First-principles data

Calculations on SnInF₅ in #15 with HSEsol yield a ΔHf of -2.5 eV atom⁻¹.

With r²SCAN, we obtain for Zn₄Po₃Se in #121 a ΔHf of -0.4 eV atom⁻¹.

With r²SCAN, we obtain for interstitial Cu in NbVO5 in Pnma a lattice volume expansion due to a single copper interstitial of 1.4 Å3 and a ΔM_tot of the cell on adding one Cu atom of 0.00 μ_B.

Calculations on Ni₁₂La₅CsGe₁₂ in #13 with r²SCAN yield a mean atomic volume of 19 Å³ per atom.

Calculations on Nb₃Te₂Br₄ in #12 with r2SCAN+D4 yield an energy of exfoliation of 12.6 meV Å⁻².

With r²SCAN, we obtain for Ga₂Si₂O₇ in #2 a ΔHf of -2.6 eV atom⁻¹.

With r2SCAN+rVV10, with faces that a learned potential relaxed and DFT didn't, we obtain for bismuth trioxide (Bi₂O₃) in #62 an energy of formation of a 5 nm nanocrystal based on surface slabs optimised with an ML potential instead of DFT of -1.207 eV atom⁻¹.

Calculations on type-II clathrate Si in Fd-3m with r²SCAN yield a mean atomic volume of 23 Å³ per atom. In experiments on Si (Ia-3), the volume is 18.26 Å³/atom (diffraction).